Calculated properties

With PET-OMAD-S (machine-learned potential), we obtain for KRb2Tl3I6 [C2/m, No. 12] a volume of 43.5 Å³/atom.
With r2SCAN meta-GGA, we obtain for NbWO5 [P4/nmm, No. 129] a volume of 14.2 Å³/atom.
Calculations on WS2 [Pmn21] with HSE06+D3(BJ) yield a volume of 17.2 Å³/atom. In experiments on WS2 (R3m), the volume is 17.74 Å³/atom (diffraction).
With rigid-ion Morse (force field), we obtain for SrGe2O5 [P-1, No. 2] (remark: doubtful) a volume of 12.4 Å³/atom.
Calculations on Cd4HgS2Se3 [R3m, No. 160] with PET-MAD-S 1.6+D3(BJ) (machine-learned potential) yield a volume of 27.1 Å³/atom.
With rev-vdW-DF2, we obtain for 1T-NbS2 a volume of 18.9 Å³/atom.
With PET-MAD-S 1.6+D3(BJ) (machine-learned potential), we obtain for CuAgCdGeSe2Te2 [P1, No. 1] a volume of 26.9 Å³/atom.
Calculations on Sc4GeBiTe2 [P2/m] with PET-MAD-S 1.6 (machine-learned potential) yield a volume of 25.0 Å³/atom.
With DFT (PBEsol), we obtain for TaTi3V4Si4 [I4mm, No. 107] a volume of 14.2 Å³/atom.
With EAM (force field), we obtain for TaAlCoCu3 [R3m] a volume of 13.4 Å³/atom.
With LDA+SOC, we obtain for Cs3KIn6 [I-4m2, No. 119] a volume of 35.8 Å³/atom.
Calculations on V3Ag2 [Fmmm, No. 69] with r2SCAN meta-GGA yield a volume of 14.9 Å³/atom.